{"formula": "ZrCoPb", "sg": "P-62m", "xc": "r²SCAN", "largest local moment [μ_B]": 1.41, "μ_0M [T]": 0.00, "absolute value of the spin polarization at E_F [%]": 0.0, "magnetic energy difference ΔE = E_other − E_FM (lowest-energy other order) [meV per magnetic atom]": -96}
{"formula": "tetragonal LiPbAcO₄", "sg": "P4/nmm", "xc": "r²SCAN", "net magnetization [Bohr magnetons per atom]": 0.00}
{"formula": "rhombohedral Mn₂FeSbO₆", "sg": "R3", "xc": "r2SCAN+U", "calculated VBM–CBM gap [eV]": 1.67}
{"formula": "cubic Mg₂Si", "sg": "Fm3̄m", "xc": "r²SCAN", "volume [A^3/atom]": 21.2, "measured": "volume = 21.34 Å³/atom (diffraction)"}